wurtzite gallium nitride; TPSS; cell volume per atom: 11.6 A^3/atom; vs observed: volume = 11.52 Å³/atom (diffraction)
Cu2H2OS [Pm], +1.6% isotropic strain within the (001) plane; MACE-MPA-0 (machine-learned potential); cell volume per atom: 12.0 A^3/atom
FeCoNi2 [Pmma], -0.8% isotropic strain within the (001) plane; DFT-PBEsol; cell volume per atom: 10.4 A^3/atom
Mn6IrNiN2 [P4/mmm]; DFT (LDA); cell volume per atom: 9.8 A^3/atom
MnCrF4 [Cmmm]; DFT-PBEsol; cell volume per atom: 12.5 A^3/atom
1T-hafnium diselenide [P-3m1], -0.5% isotropic strain within the (0001) plane; PBE+D3(BJ); cell volume per atom: 24.0 A^3/atom
hexagonal rhenium diboride; DFT-PBEsol; cell volume per atom: 9.0 A^3/atom; vs observed: volume = 9.08 Å³/atom (diffraction)
2H-CuScO2 [P63/mmc], -1% biaxial strain in the (0001) plane; rigid-ion Morse (force field); cell volume per atom: 12.5 A^3/atom; vs observed: unstrained CuScO2 (P63/mmc): volume = 12.77 Å³/atom (100 K, diffraction)
MgTi [R-3m]; DFT (LDA); cell volume per atom: 17.9 A^3/atom
AuIn2Sn2Sb [R3m], -1.2% isotropic strain within the (0001) plane; rev-vdW-DF2; cell volume per atom: 28.8 A^3/atom
GeBi2S2Te2 [R3m]; DFT (LDA); cell volume per atom: 26.3 A^3/atom
In4P3Sb [R3m]; DFT-PBE; cell volume per atom: 29.2 A^3/atom
Mg2Pt3O8 [R-3m]; MACE-MPA-0 (machine-learned potential); cell volume per atom: 12.0 A^3/atom
VIrSi2 [Pmc2_1], -2% isotropic strain within the (001) plane; DFT-r2SCAN; cell volume per atom: 13.2 A^3/atom
VS (vanadium monosulfide) [Cmcm]; RPBE (remark: doubtful: a missing or small moment may come from starting with too little spin, or none); cell volume per atom: 13.8 A^3/atom; vs observed: VS (P63/mmc): volume = 14.21 Å³/atom (diffraction)
TaS2 (tantalum disulfide) [R-3m]; r2SCAN+rVV10; cell volume per atom: 19.9 A^3/atom; vs observed: TaS2 (Fmm2): volume = 35.06 Å³/atom (diffraction)
CoNiSi4 [P4/mmm], -4.5% biaxial strain in the (001) plane; DFT-r2SCAN; cell volume per atom: 12.2 A^3/atom
Ba2SrCaTi4O12 [I4/mmm], -2% isotropic strain within the (110) plane; DFT-PBEsol; cell volume per atom: 11.8 A^3/atom
LaNi2Si2 [I4/mmm]; DFT-PBE; cell volume per atom: 16.4 A^3/atom
HfTiGe2 [Cmmm]; DFT-PBE; cell volume per atom: 17.6 A^3/atom
SnSi6C7 [R3m]; PET-OMAD-S (machine-learned potential); cell volume per atom: 11.1 A^3/atom
MnFe2Pd2Ni7 [Pmm2]; DFT-PBE; cell volume per atom: 12.1 A^3/atom
rhombohedral potassium hexafluoroarsenate, -3% [11-20] uniaxial strain; PET-MAD-S 1.6 (machine-learned potential); cell volume per atom: 13.5 A^3/atom; vs observed: unstrained KAsF6 (R-3): volume = 14.17 Å³/atom (291 K, diffraction)
HfSn3Se8 [I-42m]; DFT-PBEsol; cell volume per atom: 24.9 A^3/atom